DFT results

| Crystal | Symmetry | System | observed | Theory | Remark | Result |
|---|---|---|---|---|---|---|
| dipotassium oxide | - | sheet, same cell size and shape as Tl2O | - | r²SCAN+rVV10 | - | computed band-gap energy 0.00 eV |
| cubic MoCoIrGe | F-43m | - | - | PET-OMat-S (machine-learned potential) | - | formation energy per atom -0.03 eV atom⁻¹ |
| tetragonal Ca3GeO5 | I4/mcm | - | - | PBEsol | - | C13 69.84 GPa; C33 179.2 GPa; C44 62.09 GPa; Poisson's ratio (Hill) 0.253; longitudinal wave speed cL in a polycrystal 6.529 km/s; speed of sound (shear waves, polycrystal) 3.753 km/s |
| C14H14N4S4 | P-1 | - | - | rVV10 | - | K0 19 GPa |
| trigonal BaRuGeO6 | P312 | - | - | vdW-DF-C09 | doubtful: it includes the strain energy of another functional's geometry | formation energy per atom -1.79 eV atom⁻¹ |
| tetragonal Cd5OTe4 | I-4m2 | -1.2% strain applied along the [001] axis | - | r²SCAN | - | volume per atom 30.1 Å³/atom |
| monoclinic Ge6Se5Te | C2/m | -0.5% strain applied along the [010] axis | - | PBEsol | - | energy relative to the unstrained structure 0.183 meV per atom; uniaxial stress (tension positive) -0.440 GPa |
| orthorhombic Mg3MnO4 | Pmmm | - | - | HSE06 | - | magnetization M 0.00 μ_B/atom |
| cubic TiAg | Fd-3m | - | - | SCAN | doubtful: it includes the strain energy of another functional's geometry | relative energy E_rel (reference: R-3m ordering) 38.84 meV per atom |
| In6GaAs6Sb | R3m | - | - | PET-OMat-S (machine-learned potential) | - | volume per atom 29.8 Å³/atom |
| tetragonal SrLaScO4 | I4mm | - | - | r²SCAN | doubtful: two programs disagree under PBEsol | directional harmonic mean hole mass ⟨1/mh*⟩⁻¹ 1.842 m0 |
| Hg2Mg2S3Te | P4mm | - | - | PBEsol+D3(BJ) | - | DOS near EF (about ±0.2 eV) 0.179 states/eV per atom |
| orthorhombic TaRh | Pmma | - | - | HSE06 | - | formation energy per atom -0.61 eV atom⁻¹ |
| LiAlSnSe4 | I-4 | - | - | PET-MAD-S 1.6 (machine-learned potential) | without LO-TO splitting | highest optical phonon frequency at Γ 355 1/cm |
| orthorhombic V6MnCo | Cmmm | biaxially strained by -0.75% in the (010) plane | - | HISS | - | DOS near EF (about ±0.4 eV) 0.668 states/eV per atom |
| orthorhombic C10H4F2O2Se | Pnma | - | - | rVV10 | without LO-TO splitting | highest optical phonon frequency at Γ 3183 1/cm |
| rhombohedral H4MnSb3NS6 | R3 | same cell size and shape as H4MnAs3NS6 | - | HSE06 | - | magnetization M 0.33 μ_B/atom |
| orthorhombic TiBi2Sb | Cmc21 | - | - | HSE06 | - | K0 70 GPa |
| monoclinic K2Li2RhO4 | C2/m | - | - | mTASK | - | max. atomic spin moment ms 0.631 Bohr magnetons |
| BaAl2S4 | I422 | - | - | PBEsol | doubtful | directional harmonic mean hole mass ⟨1/mh*⟩⁻¹ 1.122 m0 |
| CuAgGa4As2Te4 | C222 | at 8 GPa | - | PBEsol | - | volume per atom 23.7 Å³/atom |
| hexagonal Ni3In | - | at a pressure of 16 GPa | Ni3In (P63/mmc) at ambient pressure: band gap 0 eV (a metal, no gap) | PBEsol+DMFT | - | computed band-gap energy 0.00 eV |
| monoclinic LuBi3Mo4N12 | C2 | - | - | PET-OMAD-S (machine-learned potential) | - | arithmetic mean of the Voigt and Reuss shear moduli 43.59 GPa; Young's modulus E in the Hill approximation 110.4 GPa; Poisson's ratio (Hill) 0.266; longitudinal wave speed cL in a polycrystal 4.280 km/s; speed of sound (shear waves, polycrystal) 2.416 km/s; ΘD (elastic) 324.1 K |
| Zn3PbTe4 | Pm-3m | - | - | PBEsol | - | Poisson's ratio (Hill) 0.297; longitudinal wave speed cL in a polycrystal 3.514 km/s; speed of sound (shear waves, polycrystal) 1.886 km/s; ΘD (elastic) 213.2 K |